Computed values

Q: What does DFT-PBEsol give for trigonal SrPtTeO6 [P312] (-4.5% biaxial strain in the (0001) plane)?
A: The average volume per atom is 13.6 Å^3/atom.

Q: What does DFT-HSE06 give for Pt2Ni2CuRu3 [Fmmm] (+1% biaxial strain in the (001) plane)?
A: The average volume per atom is 13.1 Å^3/atom.

Task: estimate the MACE-MPA-0 (machine-learned potential) result for tetragonal TiGeAs [P4/nmm].
Answer: average volume per atom 16.6 Å^3/atom

Q: What does MACE-MPA-0 (machine-learned potential) give for monoclinic AgAl [Pm]?
A: The average volume per atom is 16.8 Å^3/atom.
Experiment gives AgAl (R-3m) a volume of 17.18 Å³/atom (diffraction).

Task: estimate the HISS result for orthorhombic WTi3CN [Amm2].
Answer: average volume per atom 12.2 Å^3/atom

Task: estimate the LDA+SOC result for orthorhombic Sr4SeTe2S [Cmmm].
Answer: average volume per atom 31.2 Å^3/atom

Task: estimate the optPBE-vdW result for monoclinic Ti10CdIn [C2/m] (-1% uniaxial strain along [100]).
Answer: average volume per atom 17.9 Å^3/atom

Task: estimate the DFT-r2SCAN result for hexagonal Ti2AgCuGa2 [P-6m2] (at 12 GPa).
Answer: average volume per atom 14.2 Å^3/atom

Q: What does PET-OMat-S (machine-learned potential) give for trigonal PbGe5 [P3m1]?
A: The average volume per atom is 27.1 Å^3/atom.

Q: What does DFT-PBEsol give for cubic Zn3GeN [Pm-3m]?
A: The average volume per atom is 14.0 Å^3/atom.

Q: What does PET-OMAD-S (machine-learned potential) give for half-Heusler LiZnN?
A: The average volume per atom is 9.5 Å^3/atom.
In experiments on it, the volume is 9.67 Å³/atom (diffraction).

Task: estimate the DFT-PBEsol result for tetragonal BeAg2SnS4 [I-42m].
Answer: average volume per atom 20.5 Å^3/atom